Computed values

- Bi3Li2NaS6 in No. 12, (010) plane strained biaxially by +3%, remaining dimensions unchanged: PBE+D4 energy relative to the unstrained cell 12.09 meV/atom, mean in-plane stress, positive in tension 2.707 GPa
- Ta2Ba4O9 in No. 176, (0001) plane strained biaxially by +2.4%, remaining dimensions unchanged: PET-OMAD-S (machine-learned potential) energy relative to the unstrained cell 12.04 meV/atom, mean in-plane stress, positive in tension 4.377 GPa
- Nb2BiAuO6 in No. 25: GGA-PBEsol energy of formation -1.93 eV/atom
- ordered In0.75Ga0.25Se in No. 156: PET-OMAD-S+D3(BJ) (machine-learned potential) lowest optical phonon at the zone centre (negative if imaginary) 17.95 cm⁻¹
- MnAuSi in No. 216: GGA-PBE density of states within about 0.2 eV of the Fermi level 0.210 states/eV per atom, mean Fermi velocity 9.461 10⁵ m/s, spin polarisation near the Fermi level 93.50 %, largest spin moment on one atom 3.857 μB
- cubic AlAs, (001) plane strained biaxially by -3%: GGA-PBEsol volume 22.2 Å³/atom; vs experiment: unstrained AlAs (F-43m): volume 22.67 Å³/atom (diffraction)
- B2 AuZn in No. 221: GGA-PBEsol density of states within about 0.2 eV of the Fermi level 0.232 states/eV per atom, Drude plasma energy (mean over directions) 9.466 eV, resistivity times mean free path, ρλ (mean over directions) 8.197 10⁻¹⁶ Ω m²
- Bi4MnRuBa2 in No. 119, (001) plane strained biaxially by +1%: GGA-PBE (remark: doubtful) lattice constant a 4.650 Å, lattice constant c 23.28 Å, density 8.355 g/cm³, mean distance to the nearest neighbour 3.077 Å, shortest distance from Bi to its first shell of neighbours 2.695 Å, longest distance from Bi to its first shell of neighbours 3.288 Å
- ZnGeN2 in No. 160, at 3 gigapascals: GGA-PBEsol lowest optical phonon at the zone centre (negative if imaginary) 117.0 cm⁻¹
- ReNbS4 in No. 187: PBE+D3(BJ) energy of formation -0.80 eV/atom
- ordered AlP0.25As0.75 in No. 25, (001) plane strained biaxially by +0.75%: r²SCAN lattice constant a 4.007 Å, lattice constant b 8.019 Å, lattice constant c 5.579 Å, density 3.369 g/cm³, mean distance to the nearest neighbour 2.423 Å, shortest distance from Al to its first shell of neighbours 2.387 Å
- ordered Mg0.25Cd0.5Zn0.25Te in No. 8, +1.5% shear, axes [100] and [010]: DFT-LDA mean electron mass 0.09 m_e
- ordered Sc0.5Ga0.5N in No. 123, with the lattice vectors of ScInN2: GGA-PBEsol calculated band gap 0.00 eV
- AsNbSe4 in Cmmm, on the lattice of SbNbSe4: GGA-PBE density of states at the Fermi level 0.289 states/eV per atom
- Sn2ZrS5Se in No. 156: PBE0@PBE calculated smallest direct gap 2.846 eV
- MoZrTi2C4 in No. 12: GGA-PBEsol calculated band gap 0.00 eV
- NiFe in P-6m2: revPBE (remark: doubtful: it includes the strain energy of another functional's geometry) energy of formation 0.03 eV/atom
- HgMg2SeTe2 in No. 119: GGA-PBEsol (remark: doubtful) mean electronic relative permittivity 8.153, long-wavelength refractive index (mean over directions) 2.855
- AuAgTe in No. 63: MS2 (remark: doubtful: it includes the strain energy of another functional's geometry) energy of formation 0.06 eV/atom
- W2TaN3 in No. 164, at 9 gigapascals: r²SCAN density of states within about 0.2 eV of the Fermi level 0.455 states/eV per atom
- Al2LuLaO6 in No. 121, -2% axial strain in the [110] direction: MACE-MPA-0 (machine-learned potential) energy relative to the unstrained cell 3.342 meV/atom, uniaxial stress, positive in tension -5.172 GPa
- GeSi2C3 in No. 186, with the lattice vectors of TiSi2C3: HSE calculated smallest direct gap 4.229 eV
- Al5InP6 in No. 156: GW (G₀W₀@PBE) calculated smallest direct gap 2.849 eV
- Ruddlesden-Popper TiSr2O4, (110) plane strained biaxially by +2%: GW (G₀W₀@PBE) calculated smallest direct gap 3.854 eV